First-principles data

## tetragonal Ta-Mo-Co compound TaMoCo₆ (P4/mmm, no. 123)
PBE results
enthalpy of formation: -0.1 eV/atom

## monoclinic ordered YTa₀.₅Nb₀.₅O₄ (P2, no. 3), -1.5% [010] uniaxial strain
PBE results
first-shell Nb bond distance (max.): 1.989 Å
average Poisson strain: 0.346 %

## indium antimonide
r2SCAN results
G_VRH: 22.15 GPa
E_VRH: 56.67 GPa
single-crystal elastic constant C11: 62.71 GPa
single-crystal elastic constant C12: 32.82 GPa
single-crystal elastic constant C44: 28.84 GPa
Hill-averaged Poisson ratio: 0.279
expt.: shear modulus = 22.1 GPa (isotropic average of measured elastic constants), Young's modulus = 61.9 GPa (zincblende, isotropic polycrystal average), C11 = 66.2 GPa, C12 = 36.7 GPa (zincblende, 298 K), C44 = 30.2 GPa (cubic ZnS structure), Poisson's ratio = 0.298 (isotropic average of measured elastic constants)

## ordered WS₀.₅Se₁.₅, 2D sheet
HSE06@PBE results
theoretical direct band gap: 2.186 eV

## monoclinic ordered Sn₀.₅Ge₀.₁₂₅Si₀.₃₇₅ (Pm, no. 6), -2% [010] uniaxial strain
PBE results
density of states within about 0.2 eV of the Fermi energy: 0.088 states/eV per atom
ΔE vs. the undeformed cell: 2.767 meV per atom
uniaxial normal stress (compression negative): -1.452 GPa

## CuZr (Cmcm)
MS2 results
remark: doubtful: it includes the strain energy of another functional's geometry
total energy with respect to the CsCl structure type: -27.90 meV per atom

## rhombohedral GaB₁₂C₂ (R3̄m, no. 166)
PET-OMAD-S (machine-learned potential) results
G_VRH: 181.5 GPa
E_VRH: 416.0 GPa
single-crystal elastic constant C11: 479.1 GPa
single-crystal elastic constant C12: 107.1 GPa
single-crystal elastic constant C13: 16.89 GPa
single-crystal elastic constant C33: 524.7 GPa

## cubic Li-Cd compound Li₃Cd (Fm3̄m, no. 225)
PBEsol results
density of states within about 0.2 eV of the Fermi energy: 0.455 states/eV per atom
average Fermi velocity: 7.703 10⁵ m/s
G_VRH: 9.27 GPa
E_VRH: 24.72 GPa
single-crystal elastic constant C11: 27.85 GPa
single-crystal elastic constant C12: 23.25 GPa

## trigonal PbCdSe₂ (lead cadmium selenide) (P3m1, no. 156)
PBE results
a-axis lattice constant: 4.422 Å
unit-cell parameter c: 8.203 Å
theoretical density: 5.709 g/cc
average nearest-neighbour interatomic distance: 2.756 Å

## cubic potassium hexafluoronickelate(IV) (Fm3̄m, no. 225)
PBE results
enthalpy of formation: -2.2 eV/atom
expt.: formation enthalpy = -1963 kJ/mol (at 298 K, by solution calorimetry)

## Ti2CS2 (I4/mmm), +1.12% shear strain between [110] and [001]
rVV10 results
density of states within about 0.2 eV of the Fermi energy: 0.355 states/eV per atom
ΔE vs. the undeformed cell: 0.087 meV per atom
shear stress σs: 0.138 GPa

## hexagonal Sc₂Ni₂N₃Br₃ (P6̄m2, no. 187), using the Sc₂Ni₂N₃Cl₃ cell parameters
PBE results
density of states within about 0.2 eV of the Fermi energy: 0.303 states/eV per atom
near-EF spin polarization: 34.45 %
maximum site-projected spin moment: 0.727 μ_B

## monoclinic SbAsF₆ (Pm, no. 6), [100], [010] shear strain component = +1.8%
PET-MAD-S 1.6+D3(BJ) (machine-learned potential) results
remark: doubtful: it relaxed to a cell whose proportions differ from the given one's by over 8%
ΔE vs. the undeformed cell: 0.133 meV per atom
shear stress σs: 0.147 GPa

## TiW2MoS8 (P3m1)
r2SCAN+rVV10 results
density of states within about 0.4 eV of the Fermi energy: 0.114 states/eV per atom

## monoclinic Nb₆C₅, (010) plane strained biaxially by +3%
PBEsol results
density of states within about 0.4 eV of the Fermi energy: 0.349 states/eV per atom
ΔE vs. the undeformed cell: 32.85 meV per atom
mean biaxial stress (tension positive): 14.16 GPa

## tetragonal Co-Cu compound Co₃Cu (I4/mmm, no. 139), (110) plane strained biaxially by -1.6%
MEAM (force field) results
volume: 11 Å^3/atom